SevenNet-l3i5 (machine-learned potential) predicts that hafnium diphosphide (HfP2) [P4/nmm, tetragonal] has an E_f of -0.98 eV/atom.
rSCAN gives calcium scandium selenide (CaScSe2) [P4/mmm, tetragonal] (remark: doubtful: it includes the strain energy of another functional's geometry) an E_f of -1.98 eV/atom.
DFT (r2SCAN) gives LaCuAuAg [R3m] a resistivity–mean free path product in the basal plane of 13.70 10⁻¹⁶ Ω m² and a product of resistivity and electron mean free path along the c direction of 23.23 10⁻¹⁶ Ω m².
hybrid DFT (HSE06) predicts that Li2TiN2 [P-3m1] has a computed band gap Eg of 1.93 eV.
DFT (PBEsol) gives SnHg2TeSSe [P21, monoclinic] (under 2 GPa) a volume of 23.9 A^3/atom.
optPBE-vdW predicts that Na4H4TeSSe2 [Cm, monoclinic] has an E_f of -0.60 eV/atom.
revTPSS gives intermetallic PdSn2 [Fm-3m, cubic] an E_f of -0.43 eV/atom. Experiment gives PdSn2 (I41/acd) a formation enthalpy of -150 kJ/mol, or -0.518 eV per atom (at 300 K, by direct drop calorimetry).
MACE-MPA-0 (machine-learned potential) predicts that MgSc2HfO6 [R3] has a volume of 11.9 A^3/atom.
rVV10 gives Ba2Ca2IBr7 [Cm, monoclinic] (remark: without LO-TO splitting) a highest optical phonon frequency at Γ of 199 cm^-1.
MS0 gives YLuTa2O8 [C2] an E_f of -3.43 eV/atom.
SevenNet-0 (machine-learned potential) predicts that CaCuTeF [P4/nmm, tetragonal] has an elastic constant C11 of 92.28 GPa, an elastic constant C12 of 33.58 GPa, an elastic constant C13 of 42.42 GPa, an elastic constant C33 of 79.27 GPa and an elastic constant C44 of -30.15 GPa.
DFT (PBEsol) gives sodium silver lithium antimonide (NaAg3Li2Sb2) [P3m1, trigonal] a volume of 20.3 A^3/atom.